Formula & Space group & Case & lab value & Functional & Remark & Result \\
\hline
Al₄Cu₂Ni₃Pt & P3m1 & - & - & GGA-PBEsol & - & density of states within about 0.2 eV of the Fermi level 0.516 states/eV per atom \\
ZnCuO₂ & P3m1 & - & - & MACE-MPA-0 (machine-learned potential) & - & volume 12 Å³ per atom \\
Mo₂S₂SeTe & P3m1 & -1.2% biaxial strain in the (0001) plane & - & PBE+D3(BJ) & - & lattice constant a 3.220 Å; lattice constant c 12.67 Å; density 6.753 g/cm³; mean distance to the nearest neighbour 2.491 Å; shortest distance from Te to its first shell of neighbours 2.688 Å; longest distance from Te to its first shell of neighbours 2.688 Å \\
CuNi3Zn4 & I4/mmm & +0.8% biaxial strain in the (001) plane & - & r²SCAN & - & volume 12 Å³ per atom \\
AgNa₇B₄O₁₀ & P1 & - & - & PBE+D3(BJ) & doubtful: it includes the strain energy of another functional's geometry & formation energy -2.0 eV per atom \\
rhombohedral barium titanium oxide & - & +1.6% biaxial strain in the (10-10) plane & - & WC & - & energy relative to the unstrained cell 4.746 meV/atom; mean in-plane stress, positive in tension 3.507 GPa \\
monoclinic indium(II) selenide & - & - & InSe (gamma (layered), R3m): highest zone-centre phonon = 227 cm⁻¹ (Raman) & PET-OMAD-S+D3(BJ) (machine-learned potential) & without LO-TO splitting & highest zone-center phonon 221 cm⁻¹ \\
GeSiO₄ & Cmmm & - & - & GGA-PBEsol & - & calculated smallest direct gap 2.661 eV \\
B₆N₅P & Cm & - & - & r²SCAN & - & formation energy -0.8 eV per atom \\
AlGa₂As₂Sb & I4̄m2 & - & - & GGA-PBE & - & shear modulus (Hill average) 35.42 GPa; Young's modulus (Hill average) 87.96 GPa; elastic constant C11 111.5 GPa; elastic constant C12 19.68 GPa; elastic constant C13 39.97 GPa; elastic constant C33 88.54 GPa \\
TaZr₂N₃ & P3̄m1 & - & - & WC & - & volume 11 Å³ per atom \\
FeTiO₃ & Cmcm & - & FeTiO3 (R-3): volume = 10.53 Å³/atom (diffraction) & GGA-PBEsol & - & volume 10 Å³ per atom \\